Benchmark for C3H3Br2Cu2N3 (P63mc)

Volume. Calculations give 13.87 Å³/atom with r²SCAN+rVV10. In the lab it is 14.46 Å³/atom (150 K, diffraction).